Calculated properties

Within RPBE, hexagonal GeSiO4 (space group P6_3) is found to have a calculated Eg^dir of 4.384 eV.
Ge2PdNiSi4 (space group Pm) (on the lattice of Pt2PdNiSi4) was studied in PBEsol, where its D(E) averaged from about 0.2 eV below to about 0.2 eV above EF equals 0.435 states/eV per atom.
matlockite-type BiOBr (+2.4% biaxial strain in the (001) plane, other dimensions held) was studied in HSE06@PBE, where its calculated VBM–CBM gap equals 2.9 eV. Experiment gives unstrained BiOBr (P4/nmm) a band gap of 2.8 eV.
hexagonal PdNi3In2 (space group P-6m2) was studied in MACE-MPA-0 (machine-learned potential), where its E_f equals -0.1 eV per atom.
Within PBE+U, monoclinic Tl3MnReO8 (space group Cm) is found to have a magnetic moment per atom of 0.0 μ_B/atom.
Pb3Ti2SnO9 (space group Pm) (+0.75% biaxial strain in the (001) plane) was studied in LDA+U (remark: doubtful), where its me* equals 0.88 mₑ.
hexagonal K3FeCo2F9 (space group P6_3/mmc) was studied in PBE+U, where its maximum spin magnetic moment on a single atom equals 3.800 Bohr magnetons.
Within PBEsol, a sheet of Sb4S3Se3 (-1% biaxial strain in its plane) (remark: doubtful) is found to have an electron affinity of 4.4 eV.
Within r2SCAN+rVV10, orthorhombic FeCuO4 (space group Amm2) is found to have a magnetic moment per atom of 0.4 μ_B/atom.
monoclinic Pt2GeSi (space group Pm) was studied in PBE, where its E_f equals -0.5 eV per atom.
orthorhombic YReFe11 (space group Imm2) was studied in PBE, where its maximum spin magnetic moment on a single atom equals 2.490 Bohr magnetons.
famatinite-type Cu3AsSe4 (-0.75% uniaxial strain along [001]) was studied in PET-OMat-S (machine-learned potential), where its strain energy equals 0.153 meV/atom and its σ_uniaxial (tensile > 0) equals -0.296 GPa.
Sn2GeSi (space group P-4m2) (-1.5% biaxial strain in the (001) plane, other dimensions held) was studied in PET-OMat-S (machine-learned potential), where its strain energy equals 4.643 meV/atom and its mean biaxial stress (tension positive) equals -1.769 GPa.
cuprite (Cu2O) was studied in GW (G₀W₀@PBE), where its calculated Eg^dir equals 0.788 eV. In the lab, it shows a band gap of 2.0 eV (bulk).
trigonal SnO2 (space group P3_121) was studied in PBE, where its average volume per atom equals 18 Å³/atom. Measurements on SnO2 (P42/mnm) find a volume of 11.91 Å³/atom (diffraction).
MgZn3O4 (space group I-42m) was studied in PBE, where its lattice constant a equals 4.621 Å, its lattice parameter c equals 9.240 Å, its ρ_calc equals 4.789 g/cm^3, its ⟨dNN⟩ equals 1.992 Å, its shortest center-to-vertex distance in the O coordination polyhedron equals 1.983 Å and its distance from oxygen to the furthest atom in its first coordination sphere equals 2.007 Å.
W3MoGeSi7 (space group Cm) was studied in WC, where its D(E) averaged from about 0.4 eV below to about 0.4 eV above EF equals 0.142 states/eV per atom.
rhombohedral BaFe2HfO6 (space group R3) was studied in PBEsol (remark: doubtful), where its me* equals 6.55 mₑ.
rhombohedral Sn2GeSi4 (space group R3m) (+1% biaxial strain in the (0001) plane, other dimensions held) was studied in PBE, where its ⟨dNN⟩ equals 2.488 Å, its shortest center-to-vertex distance in the Sn coordination polyhedron equals 2.574 Å and its distance from tin to the furthest atom in its first coordination sphere equals 2.765 Å.
LiBiBr6 (space group R-3) was studied in PET-MAD-S 1.6 (machine-learned potential) (remark: without LO-TO splitting), where its maximum zone-center phonon frequency (no LO-TO splitting) equals 208 cm⁻¹.
hexagonal BeIn2P2S (space group P-6m2) was studied in r2SCAN, where its ρ_calc equals 4.046 g/cm^3, its ⟨dNN⟩ equals 2.339 Å, its lattice constant a equals 4.029 Å, its lattice parameter c equals 9.711 Å and its mean distance between the indium site and the 6 closest atoms equals 2.748 Å.
hexagonal W3AlC2 (space group P6_3/mmc) (+0.75% biaxial strain in the (0001) plane) was studied in MACE-MPA-0 (machine-learned potential), where its average volume per atom equals 12 Å³/atom.
hexagonal Al2SeS (space group P-6m2) was studied in LDA, where its lowest optical-branch frequency at the BZ center (negative for an imaginary mode) equals 30.20 cm⁻¹.
Within HSE03, Zn4GeSiO8 (space group I-4) (+2% uniaxial strain along [110], other dimensions held) is found to have a calculated Eg^dir of 3.814 eV.
Within AM05, trigonal In2AlP2As (space group P3m1) (+3% biaxial strain in the (0001) plane) is found to have a calculated Eg^dir of 0.417 eV.
Within PBE+D3(BJ), triclinic Re3S4Cl (space group P-1) (-1.5% biaxial strain in the (001) plane) is found to have a calculated Eg^dir of 1.196 eV.
Within PBE+D3(BJ), TaMoS4 (space group P-6m2) is found to have an E_f of -1.1 eV per atom.
Within LDA+SOC, MgSnSb2 (space group R3m) is found to have an average volume per atom of 34 Å³/atom.
Within PBEsol, Al3Ta3N8 (space group Pm) (remark: doubtful) is found to have an orientationally averaged effective hole mass (harmonic average) of 1.352 mₑ.
Within optB86b-vdW, bcc Ta is found to have an average volume per atom of 18 Å³/atom. In experiments on it, the volume is 18.06 Å³/atom (diffraction).
trigonal Lu2InGaSe6 (space group P-3m1) was studied in PET-MAD-S 1.6 (machine-learned potential), where its lowest optical-branch frequency at the BZ center (negative for an imaginary mode) equals -28.81 cm⁻¹.
Within SCAN, monoclinic Sc3InN4 (space group C2/m) (-1% biaxial strain in the (001) plane) is found to have a calculated VBM–CBM gap of 1.4 eV.